crystal; space group; system; theory; remark; volume [Å³ per atom]; lab value
Zn2HfPbO6; R3; -; r²SCAN; -; 12; -
Ti3V3C4; P3m1; -; HSE03; -; 11; -
tetragonal intermetallic PtNi3; I4/mmm; spin-paired calculation; r²SCAN; -; 12; -
Zr2RuGe2; P4/mbm; -0.5% uniaxial strain along [110]; MACE-MPA-0 (machine-learned potential); doubtful: it relaxed to a cell whose proportions differ from the given one's by over 8%; 17; -
cubic CsPbBr3; Pm-3m; -; SCAN; -; 41; volume = 40.45 Å³/atom (diffraction)
tetragonal Cu3GeTe4; I-42m; -; HSE06; -; 26; -
triclinic intermetallic PtCu4Ni2; P-1; -; GGA-PBEsol; -; 12; -
trigonal NbTi2O6 (niobium titanium oxide); P-31m; -; r²SCAN; -; 11; -
Au3BiS4; C2/m; -; PET-OMAD-S (machine-learned potential); -; 20; -
hexagonal NiSe2 (nickel diselenide); P63mc; -; r2SCAN+rVV10; -; 19; NiSe2 (Pa-3): volume = 17.67 Å³/atom (diffraction)
rhombohedral AgInS2 (silver indium sulfide); R-3m; at 16 GPa; vdW-DF2; -; 19; AgInS2 (R-3m) at ambient pressure: volume = 19.76 Å³/atom (diffraction)
trigonal Ta2TiSiC4; P3m1; +2% isotropic strain within the (10-10) plane; GGA-PBEsol; -; 13; -
monoclinic Cu2ZrTe3 (copper zirconium telluride); P21/m; -; optPBE-vdW; -; 27; -
Ba2YNbO6; Fm-3m; -; PET-OMAD-S (machine-learned potential); -; 15; volume = 14.99 Å³/atom (diffraction)
tetragonal Au3AgIn3Sb2 (gold silver indium antimonide); I-4m2; -; HSE06; -; 24; -
orthorhombic MgHg3Se3Te; Amm2; -; HSE06; -; 30; -